Relaxed structures from a DFT study of La on Be's site in BeO (P63mc)

They can include metastable forms, forms that only their symmetry keeps from distorting, and reference structures, such as a clean host or a free molecule. Many lattices were held, and may come from another functional.

A supercell with the defect (35 Be, 1 La and 36 O atoms, charge +1), relaxed in r2SCAN:
72
Lattice="8.0785 0 0 4.0393 6.9962 0 0 0 8.7474" pbc="T T T"
Be 4.04 3.889 -0.001
La 8.08 1.557 0.121
O 2.659 1.545 1.65
O 5.421 1.545 1.65
O 4.04 3.889 1.637
O 6.76 3.866 1.65
O 9.398 3.866 1.649
O 8.079 6.221 1.639
O 5.38 6.257 1.649
O 10.779 6.257 1.65
Be 4.04 0.77 2.184
Be 2.691 3.111 2.185
Be 5.389 3.111 2.185
Be 4.04 5.446 2.185
Be 6.742 5.449 2.184
Be 9.417 5.449 2.184
O 8.079 1.557 2.253
Be 1.411 0.743 2.398
Be 6.669 0.743 2.398
Be 8.079 3.186 2.398
O 4.04 0.779 3.816
O 2.696 3.113 3.821
O 5.384 3.113 3.821
O 4.04 5.441 3.821
O 6.734 5.444 3.816
O 9.425 5.444 3.816
O 1.405 0.746 3.981
O 6.675 0.746 3.981
O 8.079 3.179 3.981
Be 2.734 1.572 4.393
Be 5.346 1.572 4.393
Be 8.079 1.557 4.391
Be 4.04 3.889 4.363
Be 6.7 3.917 4.393
Be 9.459 3.917 4.393
Be 5.393 6.179 4.393
Be 8.079 6.221 4.365
Be 10.765 6.179 4.393
O 2.733 1.583 6.001
O 5.347 1.583 6.001
O 4.04 3.889 6.026
O 6.69 3.911 6.001
O 9.468 3.911 6.001
O 5.384 6.174 6.001
O 8.079 6.221 6.021
O 10.775 6.174 6.001
O 8.079 1.557 6.121
Be 1.434 0.73 6.45
Be 6.646 0.73 6.45
Be 8.079 3.212 6.45
Be 2.703 3.117 6.545
Be 5.377 3.117 6.545
Be 4.04 5.433 6.545
Be 4.04 0.783 6.551
Be 6.73 5.442 6.551
Be 9.428 5.442 6.551
O 1.684 0.585 8.034
O 6.396 0.585 8.034
O 8.079 3.501 8.034
O 4.04 0.778 8.213
O 2.673 3.1 8.219
O 5.407 3.1 8.219
O 6.735 5.445 8.213
O 9.424 5.445 8.212
O 4.04 5.467 8.219
Be 2.787 1.53 8.725
Be 5.293 1.53 8.725
Be 6.709 3.984 8.726
Be 9.449 3.984 8.725
Be 5.457 6.154 8.725
Be 8.079 6.221 8.734
Be 10.702 6.154 8.726

A supercell with the defect (95 Be, 1 La and 96 O atoms, charge +1), relaxed in r2SCAN:
192
Lattice="10.7714 0 0 5.3857 9.3283 0 0 0 13.1211" pbc="T T T"
Be 5.385 1.563 0.01
Be 4.044 3.89 0
Be 6.727 3.89 0
Be 5.385 6.213 0
Be 8.071 6.214 0.01
Be 13.471 6.214 0.01
La 10.769 1.553 0.081
O 2.664 1.542 1.651
O 8.107 1.542 1.651
O 5.385 1.559 1.663
O 4.03 3.881 1.652
O 6.741 3.881 1.652
O 9.45 3.868 1.651
O 12.092 3.868 1.651
O 5.385 6.229 1.652
O 8.075 6.216 1.663
O 10.771 6.217 1.653
O 13.467 6.216 1.663
O 6.728 8.582 1.651
O 9.423 8.551 1.653
O 12.118 8.551 1.653
O 14.814 8.582 1.65
Be 4.048 0.771 2.201
Be 6.723 0.771 2.201
O 10.771 1.554 2.217
Be 2.689 3.107 2.2
Be 5.386 3.111 2.196
Be 8.083 3.107 2.2
Be 4.04 5.441 2.196
Be 6.731 5.441 2.196
Be 9.426 5.452 2.201
Be 12.117 5.452 2.201
Be 5.386 7.779 2.2
Be 8.088 7.769 2.201
Be 10.771 7.774 2.194
Be 13.455 7.769 2.201
Be 1.413 0.74 2.389
Be 9.359 0.739 2.39
Be 10.772 3.186 2.389
O 4.045 0.779 3.844
O 6.727 0.779 3.844
O 5.386 3.112 3.838
O 4.041 5.441 3.838
O 6.73 5.441 3.838
O 9.421 5.445 3.844
O 12.122 5.445 3.844
O 8.08 7.768 3.844
O 10.771 7.774 3.838
O 13.463 7.768 3.844
O 2.687 3.106 3.85
O 8.085 3.106 3.85
O 5.386 7.781 3.85
O 1.407 0.743 3.973
O 9.365 0.743 3.973
O 10.772 3.179 3.973
Be 2.723 1.558 4.435
Be 5.385 1.557 4.379
Be 8.048 1.558 4.435
Be 10.771 1.554 4.407
Be 4.042 3.888 4.378
Be 6.729 3.888 4.378
Be 9.407 3.911 4.434
Be 12.136 3.911 4.435
Be 5.385 6.215 4.378
Be 8.076 6.217 4.379
Be 10.771 6.222 4.382
Be 13.466 6.217 4.379
Be 6.744 8.523 4.434
Be 9.427 8.549 4.382
Be 12.114 8.549 4.382
Be 14.798 8.523 4.435
O 5.385 1.556 6.024
O 4.043 3.889 6.022
O 6.728 3.889 6.022
O 5.385 6.214 6.022
O 8.077 6.218 6.024
O 10.771 6.22 6.024
O 13.465 6.218 6.024
O 9.426 8.55 6.024
O 12.116 8.55 6.024
O 2.706 1.561 6.062
O 8.065 1.561 6.062
O 10.771 1.554 6.059
O 9.412 3.895 6.062
O 12.129 3.895 6.062
O 6.733 8.536 6.062
O 14.809 8.536 6.062
Be 1.348 0.777 6.576
Be 4.049 0.774 6.567
Be 6.722 0.774 6.567
Be 9.424 0.777 6.576
Be 2.707 3.118 6.574
Be 5.386 3.111 6.558
Be 8.065 3.118 6.574
Be 10.771 3.111 6.576
Be 4.041 5.441 6.558
Be 6.731 5.441 6.558
Be 9.423 5.452 6.567
Be 12.12 5.452 6.567
Be 5.386 7.757 6.574
Be 8.087 7.767 6.567
Be 10.771 7.774 6.56
Be 13.456 7.767 6.567
O 1.344 0.779 8.234
O 4.048 0.771 8.206
O 6.723 0.771 8.206
O 9.428 0.779 8.234
O 2.706 3.117 8.206
O 5.386 3.111 8.209
O 8.066 3.117 8.206
O 10.772 3.107 8.234
O 4.041 5.441 8.209
O 6.731 5.441 8.209
O 9.426 5.452 8.206
O 12.117 5.452 8.206
O 5.386 7.759 8.206
O 8.088 7.769 8.206
O 10.771 7.774 8.211
O 13.454 7.769 8.206
Be 2.713 1.563 8.717
Be 5.385 1.557 8.736
Be 8.057 1.563 8.717
Be 4.046 3.891 8.743
Be 6.725 3.89 8.743
Be 9.407 3.9 8.717
Be 12.135 3.9 8.717
Be 5.385 6.211 8.743
Be 8.076 6.217 8.736
Be 10.771 6.223 8.74
Be 13.466 6.217 8.736
Be 6.735 8.528 8.717
Be 9.428 8.549 8.74
Be 12.114 8.548 8.74
Be 14.807 8.528 8.717
Be 10.771 1.554 8.755
O 8.039 1.57 10.35
O 2.731 1.57 10.35
O 5.385 1.561 10.385
O 4.045 3.89 10.402
O 6.726 3.89 10.402
O 9.392 3.912 10.351
O 12.15 3.912 10.35
O 5.385 6.212 10.402
O 8.072 6.215 10.385
O 10.771 6.22 10.398
O 13.47 6.215 10.385
O 6.737 8.51 10.351
O 9.425 8.55 10.398
O 12.116 8.55 10.398
O 14.804 8.509 10.35
O 10.77 1.554 10.497
Be 1.455 0.715 10.826
Be 9.317 0.715 10.825
Be 10.772 3.234 10.826
Be 4.064 0.778 10.915
Be 6.707 0.778 10.915
Be 2.701 3.114 10.9
Be 5.386 3.112 10.927
Be 8.071 3.114 10.899
Be 4.041 5.441 10.927
Be 6.73 5.44 10.927
Be 9.412 5.463 10.915
Be 12.131 5.463 10.915
Be 5.386 7.765 10.899
Be 8.091 7.752 10.915
Be 10.771 7.774 10.927
Be 13.452 7.752 10.915
O 1.723 0.561 12.414
O 9.047 0.56 12.414
O 10.772 3.543 12.415
O 4.119 0.773 12.582
O 6.651 0.773 12.582
O 2.665 3.093 12.581
O 5.386 3.115 12.59
O 8.108 3.093 12.581
O 4.044 5.439 12.59
O 6.728 5.439 12.59
O 9.388 5.513 12.582
O 12.154 5.513 12.582
O 8.122 7.706 12.582
O 13.42 7.706 12.582
O 5.386 7.808 12.581
O 10.771 7.773 12.583
Be 2.833 1.519 13.097
Be 7.937 1.518 13.097
Be 9.386 4.026 13.097
Be 12.156 4.026 13.097
Be 10.771 6.244 13.114
Be 6.833 8.447 13.097
Be 14.708 8.447 13.097
Be 9.446 8.538 13.115
Be 12.095 8.538 13.115

A supercell with the defect (35 Be, 1 La and 36 O atoms, charge +1), relaxed in HSE06 with r2SCAN's correction to the forces for the k-mesh:
72
Lattice="8.0527 0 0 4.0263 6.9738 0 0 0 8.7199" pbc="T T T"
Be 4.027 3.873 0.003
La 8.054 1.548 0.125
O 2.651 1.536 1.648
O 5.404 1.536 1.648
O 6.739 3.849 1.648
O 9.368 3.849 1.648
O 4.027 3.873 1.636
O 5.363 6.233 1.648
O 8.054 6.197 1.638
O 10.745 6.233 1.648
Be 4.025 0.766 2.18
Be 2.68 3.099 2.182
Be 5.368 3.099 2.182
Be 4.024 5.427 2.182
Be 6.717 5.43 2.18
Be 9.384 5.43 2.18
O 8.054 1.548 2.251
Be 1.404 0.739 2.395
Be 6.645 0.739 2.395
Be 8.051 3.174 2.395
O 4.024 0.775 3.807
O 2.685 3.102 3.813
O 5.364 3.102 3.813
O 4.024 5.422 3.813
O 6.709 5.426 3.807
O 9.392 5.426 3.807
O 1.397 0.743 3.975
O 6.651 0.743 3.975
O 8.051 3.167 3.975
Be 8.054 1.548 4.382
Be 2.726 1.564 4.383
Be 5.329 1.564 4.383
Be 4.027 3.873 4.355
Be 6.678 3.9 4.383
Be 9.43 3.9 4.383
Be 5.376 6.154 4.383
Be 8.054 6.197 4.355
Be 10.731 6.154 4.383
O 2.726 1.574 5.986
O 5.33 1.574 5.986
O 4.027 3.872 6.012
O 6.669 3.894 5.986
O 9.439 3.894 5.987
O 5.367 6.149 5.986
O 10.741 6.149 5.986
O 8.054 6.197 6.004
O 8.054 1.548 6.107
Be 1.426 0.726 6.433
Be 6.623 0.726 6.433
Be 8.051 3.199 6.433
Be 4.025 0.778 6.536
Be 2.692 3.106 6.53
Be 5.357 3.106 6.53
Be 4.024 5.414 6.53
Be 6.707 5.424 6.536
Be 9.395 5.424 6.536
O 1.676 0.582 8.013
O 6.373 0.583 8.013
O 8.05 3.488 8.013
O 4.024 0.773 8.19
O 2.662 3.089 8.197
O 5.386 3.089 8.197
O 4.024 5.448 8.197
O 6.711 5.427 8.19
O 9.39 5.427 8.19
Be 2.778 1.522 8.703
Be 5.277 1.522 8.703
Be 6.687 3.966 8.703
Be 9.419 3.966 8.703
Be 5.438 6.13 8.703
Be 10.669 6.13 8.703
Be 8.053 6.197 8.71

A supercell with the defect (35 Be, 1 La and 36 O atoms, charge +1), relaxed in PBEsol with r2SCAN's correction to the forces for the k-mesh:
72
Lattice="8.0834 0 0 4.0417 7.0004 0 0 0 8.7516" pbc="T T T"
Be 4.042 3.887 0.002
La 8.087 1.552 0.125
O 4.043 3.887 1.642
O 8.085 6.221 1.643
O 2.661 1.542 1.653
O 5.425 1.542 1.654
O 6.765 3.863 1.654
O 9.405 3.863 1.654
O 5.383 6.257 1.653
O 10.787 6.257 1.654
Be 4.04 0.769 2.187
Be 2.691 3.112 2.19
Be 5.388 3.112 2.19
Be 4.04 5.447 2.19
Be 6.743 5.451 2.187
Be 9.42 5.451 2.187
O 8.085 1.554 2.26
Be 1.41 0.741 2.4
Be 6.669 0.741 2.399
Be 8.081 3.188 2.399
O 4.039 0.778 3.82
O 2.695 3.114 3.826
O 5.384 3.114 3.826
O 4.039 5.443 3.826
O 6.735 5.447 3.82
O 9.427 5.447 3.82
O 1.403 0.746 3.99
O 6.676 0.746 3.99
O 8.081 3.18 3.99
Be 2.737 1.57 4.399
Be 5.348 1.57 4.399
Be 8.084 1.554 4.392
Be 4.043 3.888 4.372
Be 6.702 3.915 4.399
Be 9.466 3.915 4.399
Be 5.397 6.177 4.399
Be 8.084 6.221 4.371
Be 10.772 6.177 4.399
O 2.736 1.581 6.009
O 5.35 1.581 6.009
O 4.043 3.887 6.034
O 6.694 3.908 6.009
O 9.475 3.908 6.009
O 5.387 6.172 6.009
O 8.085 6.221 6.027
O 10.783 6.172 6.009
O 8.085 1.553 6.129
Be 1.429 0.731 6.453
Be 6.651 0.731 6.454
Be 8.081 3.208 6.454
Be 4.04 0.781 6.561
Be 2.702 3.118 6.555
Be 5.377 3.118 6.555
Be 4.04 5.435 6.555
Be 6.733 5.445 6.561
Be 9.43 5.445 6.561
O 1.681 0.585 8.041
O 6.399 0.586 8.042
O 8.08 3.498 8.042
O 4.04 0.776 8.22
O 2.672 3.101 8.228
O 5.405 3.102 8.228
O 6.737 5.447 8.22
O 9.425 5.448 8.22
O 4.039 5.469 8.228
Be 2.786 1.53 8.737
Be 5.3 1.531 8.737
Be 6.712 3.976 8.737
Be 9.456 3.977 8.737
Be 5.456 6.154 8.737
Be 8.084 6.221 8.741
Be 10.713 6.155 8.737
